Computed values

DFT-PBEsol run on CaPt2SiGe (#107) finished: cell volume per atom = 17.9 Å³ per atom
DFT-PBEsol run on Li2BaTiO4 (#121), +1.5% uniaxial strain along [001], other dimensions held finished: wavenumber of the lowest-lying optical phonon at the Brillouin zone centre (negative if imaginary) = 142.3 cm-1, orientationally averaged electronic relative permittivity εr,∞ = 3.763, orientationally averaged refractive index in the long-wavelength limit = 1.940, birefringence (ne − no) = 0.030
mBJ run on monoclinic sodium azide finished: calculated minimum vertical band gap = 5.725 eV
DFT-HSE06 run on alpha-Bi2O3 (P21/c), +1.6% biaxial strain in the (001) plane, other dimensions held finished: calculated minimum vertical band gap = 3.677 eV; vs measured: unstrained Bi2O3 (β, tetragonal, P-421c): band gap 2.58 eV
DFT-r2SCAN run on CuInSe2 (P-4m2) finished: GH = 22.76 GPa, Young's modulus (Voigt–Reuss–Hill average) = 60.78 GPa, C11 = 99.18 GPa, C12 = 34.06 GPa, C13 = 52.21 GPa, C33 = 78.23 GPa; vs measured: CuInSe2 (I-42d): shear modulus 21.81 GPa (polycrystal, 295 K, from pulse-echo speeds of sound); CuInSe2 (chalcopyrite, I-42d): Young's modulus 68.8 GPa (ultrasound)
vdW-DF run on AlRhF6 (R-3) finished: GH = 43.37 GPa, Young's modulus (Voigt–Reuss–Hill average) = 103.6 GPa, maximum phonon frequency at Γ (simulation cell) = 583.5 cm-1, mixing energy relative to RhF3 and AlF3 in the R-3c structure = 52.38 meV per atom, Voigt-Reuss-Hill Poisson ratio ν_VRH = 0.195, vL (polycrystal) = 5.161 km/s
r2SCAN0 run on Ga2Al2N3P (#35) finished: calculated minimum vertical band gap = 1.823 eV
DFT-r2SCAN run on Zr3N2 (#166) finished: cell volume per atom = 14.6 Å³ per atom